Ba2H3Br (P-3m1): theory against experiment

Lattice constant a
- calculated, r2SCAN: 4.457 Å
- calculated, HSE06: 4.447 Å
- experiment: 4.449 Å (diffraction)

Lattice constant c
- calculated, r2SCAN: 7.623 Å
- calculated, HSE06: 7.64 Å
- experiment: 7.545 Å (single crystal, single-crystal X-ray diffraction)

Volume
- calculated, WC: 20.82 Å³/atom
- calculated, SOGGA: 20.47 Å³/atom
- calculated, r2SCAN+D4: 21.57 Å³/atom
- calculated, PET-OMat-S (machine-learned potential): 22.38 Å³/atom
- calculated, PET-MAD-S 1.6 (machine-learned potential): 21.72 Å³/atom
- calculated, LAK: 22.46 Å³/atom
- calculated, PBEsol: 20.74 Å³/atom
- calculated, HSE06: 21.81 Å³/atom
- calculated, mBEEF: 22.8 Å³/atom
- calculated, optPBE-vdW: 22.09 Å³/atom
- calculated, LDA: 20.09 Å³/atom
- calculated, r2SCAN+D3(BJ): 21.44 Å³/atom
- calculated, r2SCAN: 21.86 Å³/atom
- calculated, BLYP: 23.41 Å³/atom
- experiment: 21.56 Å³/atom (diffraction)